r²SCAN predicts that a pair of S_Zn and Zn_S antisite defects in 8H-zinc monosulfide (charge: 0) (remark: ends as another defect, in which an exchanged atom lies far from the site that it was given) has an energy to exchange two nearby atoms of 7.37 eV.
r²SCAN predicts that the CaZn2In (101) surface [#51] (Zn-terminated, with In beneath and, on the other side, Ca-terminated, with Zn beneath) has a mean surface energy of 0.92 J/m² and a mean tensile surface stress averaged over directions of 0.8 N/m.
r2SCAN+U gives the ferric orthophosphate-II (111) surface (terminated by half a layer of Fe, with O beneath) an outer atoms move out from slab middle (Fe) of -0.85 Å.
r²SCAN predicts that the ordered CuGa0.5Al0.5Se2 (101) surface [#82] (Cu-terminated, with Se, Cu, Se and Ga beneath, from the bulk band edges) has an electron affinity of 4.07 eV.
r2SCAN+rVV10 gives Y2GeI2 [#166] a volume of 32.4 Å³ per atom.
r2SCAN with HSE06 band edges predicts that O vacancy in GeSiO4 [P3121] (site 6c at 0.11 0.7 0.28) (remark: further charges may be stable) has an emission width at 300 K (electron capture at charge +2) of 0.91 eV.
r2SCAN with HSE06 band edges predicts that As_Se in Ag2SiSe3 [#14] (site 4e at 0.34 0.18 0.02) has a transition level above valence band (0/-1) of 0.71 eV and a transition level below conduction band (0/-1) of 0.97 eV.
r²SCAN gives a random alloy of Sr0.969Ru0.031O [Fm-3m] a formation energy of -2.87 eV per atom.
Measurements on Cu3WO6 (Pa-3) find a volume of 11.75 Å³/atom (diffraction). r²SCAN predicts that Cu3WO6 [#205] has a volume of 11.7 Å³ per atom.
HSE06 gives the NaBC6H3F5 (001) surface [#4] (F-terminated, with F and C beneath, from the bulk band edges) an electron affinity of 2.48 eV.
Experiment gives Ta2C (P-3m1) a volume of 13.77 Å³/atom (293 K, diffraction). r²SCAN predicts that α-ditantalum carbide has a volume of 13.8 Å³ per atom.
r²SCAN gives the CuAl (001) surface [#11] (terminated by half a layer of Al, with Al and Cu beneath) a work function of 4.45 eV.